Simulation summary

Task: estimate the DFT-r2SCAN result for double perovskite Cs2AgInF6 (remark: doubtful).
Answer: hole eff. mass (directional harmonic avg.) 2.131 m0

Q: What does DFT-PBE give for Ba2NaRuO6 (space group Fm-3m)?
A: The net spin moment is 0.07 Bohr magnetons per atom.

Q: What does PET-OMAD-S (machine-learned potential) give for GaAl6BSb8 (space group P-42m)?
A: The lowest optical phonon frequency at Γ (imaginary shown as negative) is 52.02 cm^-1.

Task: estimate the DFT-PBE result for scandium orthoaluminate (space group C2/m) (-3% strain applied along the [010] axis).
Answer: cell volume per atom 10.5 Å3/atom
Experimentally, unstrained ScAlO3 (Pnma) has a volume of 9.30 Å³/atom (293 K, diffraction).

Q: What does PBEsol+D3(BJ)-ATM give for ZrGeO4 (space group I-4m2) (+4.5% biaxial strain in the (110) plane)?
A: The energy difference ΔE with respect to the unstrained lattice is 32.94 meV per atom and the average in-plane stress (tensile positive) is 9.380 GPa.

Q: What does DFT-PBEsol give for cubic Y2O3 (space group Ia-3)?
A: The ΔH_f is -3.70 eV per atom.
When Y2O3 (Ia-3) is measured, the formation enthalpy is -440 kcal/mol (298 K).

Task: estimate the DFT-PBE result for C15 ZrV2 (space group Fd-3m).
Answer: density of states within about 0.2 eV of the Fermi energy 2.105 states/eV per atom

Task: estimate the DFT-PBEsol result for ScInN2 (space group P3m1).
Answer: effective mass of electrons 0.20 m0

Q: What does GW (G0W0@PBE) give for trilithium arsenide (space group P63/mmc) (with the lattice vectors of Li3P)?
A: The calculated minimum direct band gap is 2.836 eV.

Q: What does DFT (LDA) give for In2GaAlN4 (space group R3m)?
A: The hole eff. mass (directional harmonic avg.) is 0.280 m0.

Q: What does revTPSS give for NiFe (space group R-3m) (under biaxial strain of +1.5% in the (0001) plane)?
A: The net spin moment is 1.65 Bohr magnetons per atom.
As measured, unstrained Fe0.5Ni0.5 (alloy, Fm-3m) has a saturation moment per atom of 1.65 μB (magnetisation).

Q: What does DFT-PBE give for WSSe (space group P-6m2) (+3% biaxial strain in the (0001) plane)?
A: The calculated VBM–CBM gap is 0.41 eV.
Measurements on WSSe (P3m1) find an optical gap of 1.9 eV (film, 1 layer, 0 K, photoluminescence).